{"compound": "W4S7Se", "space_group": "Pm", "system": "P substituting for S (site 2 of 7), 14.3% P", "method": "PBE+D3(BJ)", "unit-cell parameter a [angstrom]": 5.512, "unit-cell edge length b [angstrom]": 3.181, "c-axis length [angstrom]": 11.96, "average bond length at the dopant site (3 nearest neighbors) [angstrom]": 2.423, "relative variation of the volume per atom [%]": -1.401}
{"compound": "N3 Ti2 Zr1", "space_group": "#71", "system": "(010) surface plane, d_slab = 8.8 Å", "method": "GGA-PBE", "surface energy σ [J/m²]": 1.28}
{"compound": "monoclinic Li2ZrO3", "space_group": "C2/c", "system": "(010) surface, 9.1 Å film", "method": "GGA-PBE", "calculated band gap Eg [eV]": 3.05, "observed": "bulk Li2ZrO3 (C2/c): smallest direct gap 5.5 eV (powder, UV-vis diffuse reflectance)"}
{"compound": "Hf1 S3 Se1 Sn1", "space_group": "#156", "system": "neutral point defect V_{S} (site 2 of 3), 24-atom simulation cell, with respect to the elemental phases", "method": "r2SCAN+D3(BJ)", "formation enthalpy [eV]": 4.61}
{"compound": "Al1 Ga1 Sb2", "space_group": "#156", "system": "(112̄0) surface plane, d_slab = 8.7 Å", "method": "r²SCAN", "remark": "doubtful: it includes the strain energy of another functional's geometry", "surface energy σ [J/m²]": 0.54}
{"compound": "C2 Nb6 O3 Si1", "space_group": "#5", "method": "GGA-PBEsol", "G_VRH [GPa]": 145.8, "aggregate Young's modulus Y (VRH) [GPa]": 366.4, "maximum zone-centre phonon frequency ω_max of the modelled cell [cm-1]": 569.7, "mixing energy relative to Nb₂OC and Nb₂OSi in the Imm2 structure [meV/atom]": 133.7}
{"compound": "vacancy-ordered double perovskite rubidium chloroplatinate", "space_group": "#225", "method": "GGA-PBE", "unit-cell parameter a [angstrom]": 10.22, "ρ_calc [g/cm³]": 3.604, "mean nearest-neighbor separation [angstrom]": 2.630, "mean Rb–neighbor distance (12 nearest neighbors) [angstrom]": 3.618, "observed": "a = 9.9 Å (K2PtCl6 type (J1_1)), density 3.94 g/cm³ (cubic, 291 K)"}
{"compound": "Cd1 S4 Zn3", "space_group": "#156", "system": "neutral point defect Cd_{Zn} (site 1 of 3), 32-atom simulation cell, with respect to the elemental phases", "method": "GGA-PBE", "remark": "doubtful: it includes the strain energy of another functional's geometry", "formation enthalpy [eV]": 0.69}
{"compound": "Hf1 N2 Zr1", "space_group": "#187", "method": "MACE-MPA-0 (machine-learned potential)", "frequency of the lowest Γ-point optical mode (negative values denote imaginary frequencies) [cm-1]": 149.3}
{"compound": "Ge5 Si7", "space_group": "#1", "system": "neutral point defect V_{Ge} (site 4 of 5), supercell size: 24 atoms, chemical potential limit: Ge-rich", "method": "GGA-PBE", "remark": "doubtful", "formation enthalpy [eV]": 2.31}
{"compound": "Al1 N2 Sc1", "space_group": "#123", "method": "r²SCAN", "G_VRH [GPa]": 183.9, "aggregate Young's modulus Y (VRH) [GPa]": 436.4, "mixing energy relative to ScN and AlN in the Fm3̄m structure [meV/atom]": 221.2, "isotropic Poisson ratio (VRH)": 0.186, "aggregate compressional wave velocity VP [km/s]": 10.75, "transverse sound velocity vt of the polycrystalline aggregate [km/s]": 6.675}
{"compound": "Co1 Fe1 Ni2 V12", "space_group": "#202", "method": "revPBE", "atomic volume [Å3/atom]": 12.9}
{"compound": "bulk Janus 3R-MoSSe", "system": "freestanding sheet, 3 ML", "method": "PBE+D3(BJ)", "mean nearest-neighbor separation [angstrom]": 2.445, "vertical distance between the top and bottom atoms [angstrom]": 15.57, "mean spacing of neighbouring layers [angstrom]": 6.164}
{"compound": "2H-copper scandium oxide", "system": "(112̄0) surface plane, d_slab = 6.5 Å", "method": "rigid-ion Morse (force field)", "surface energy σ [J/m²]": 1.13}
{"compound": "cubic dimagnesium germanide", "system": "(111) surface plane, d_slab = 3.7 Å", "method": "PET-MAD-S 1.6+D3(BJ) (machine-learned potential)", "surface energy σ [J/m²]": 0.82}
{"compound": "magnesium dicarbide", "space_group": "#139", "system": "point defect B_{C}, 1/16 substitution", "method": "GGA-PBE", "unit-cell parameter a [angstrom]": 3.577, "c-axis length [angstrom]": 5.717, "average distance from the dopant site to its nearest neighbor [angstrom]": 1.375, "relative variation of the volume per atom [%]": -2.205}
{"compound": "Ti", "space_group": "Fm-3m", "system": "(001) surface, 6.2 Å film", "method": "DFT-LDA", "surface energy σ [J/m²]": 1.92, "observed": "Ti (P63/mmc): mean surface energy 1.7 J/m²"}
{"compound": "hcp gold", "method": "GGA-PBE", "calculated band gap Eg [eV]": 0.00, "observed": "Au (Fm-3m): band gap 0 eV (a metal, no gap)"}
{"compound": "low-temperature Ni₃Sn₂", "system": "(100) surface plane, d_slab = 10.6 Å", "method": "MACE-MPA-0 (machine-learned potential)", "surface energy σ [J/m²]": 1.30}
{"compound": "chalcopyrite magnesium silicon diphosphide", "system": "neutral point defect V_{P}, 32 atoms per supercell", "method": "r²SCAN", "calculated largest eigenvalue gap in the neighborhood of the Fermi level [eV]": 0.375, "calculated HOMO-LUMO gap [eV]": 0.171, "observed": "undoped MgSiP2 (chalcopyrite, I-42d): band gap 2.03 eV (298 K, pseudodirect, E perpendicular to c, photoconductivity)"}
{"compound": "Ca1 Sn1 Sr1", "space_group": "#62", "system": "(010) surface plane, d_slab = 7.7 Å", "method": "GGA-PBE", "WF [eV]": 3.35}
{"compound": "Al1 In1 N2", "space_group": "#122", "system": "point defect Pb_{In}, at a (001) biaxial strain of +1.2% (ordered structure's axes), site fraction 1/8", "method": "HSE", "remark": "doubtful", "net spin magnetization integrated over the cell [μ_B]": 0.500, "highest spin moment of any atom [μ_B]": 0.080}
{"compound": "hexagonal diyttrium dioxide sulfide", "system": "(112̄0) surface plane, d_slab = 3.8 Å", "method": "vdW-DF-cx", "remark": "doubtful: it includes the strain energy of another functional's geometry", "surface energy σ [J/m²]": 1.39}
{"compound": "Ga2 N1 P1", "space_group": "#156", "system": "point defect Si_{Ga} (next to 1 N), 12.5% Si-doped", "method": "WC", "average DOS within approximately ±0.4 eV of the Fermi level [states/eV per atom]": 0.134}
{"compound": "Nb5 Sn6 V1 Y1", "space_group": "#35", "method": "r²SCAN", "mean V–neighbor distance (10 nearest neighbors) [angstrom]": 2.882}
{"compound": "Co3 Ni1 Si2", "space_group": "#11", "system": "(010) surface plane, d_slab = 5.5 Å", "method": "revPBE", "WF [eV]": 4.58}
{"compound": "O4 Ti1 W1", "space_group": "#44", "system": "(100) surface plane, d_slab = 8.0 Å", "method": "r²SCAN", "remark": "doubtful: it includes the strain energy of another functional's geometry", "surface energy σ [J/m²]": 0.58}
{"compound": "Al1 Ga2 In1 S6", "space_group": "#146", "method": "GGA-PBE", "harmonic mean of the directional hole effective masses [m_e]": 0.652, "mixing energy relative to InGaS₃ and AlGaS₃ in the R3c structure [meV/atom]": 1.504}
{"compound": "Al2 Ga2 S3 Se3", "space_group": "#1", "method": "optB88-vdW", "calculated largest eigenvalue gap in the neighborhood of the Fermi level [eV]": 1.602, "calculated HOMO-LUMO gap [eV]": 1.602}
{"compound": "BaPb2Ti3O9", "space_group": "P3m1", "method": "HSE03", "calculated band gap Eg [eV]": 3.62}
{"compound": "Hf1 N3 Ta1 Zr1", "space_group": "#107", "method": "vdW-DF", "average DOS within approximately ±0.4 eV of the Fermi level [states/eV per atom]": 0.323}
{"compound": "Ru2PSb", "space_group": "Pmn21", "system": "neutral P vacancy, 32-atom cell", "method": "GGA-PBE", "avg. 1NN radial relaxation around the defect (+ outward, − inward) [angstrom]": 0.121, "largest host-atom relaxation distance [angstrom]": 0.232}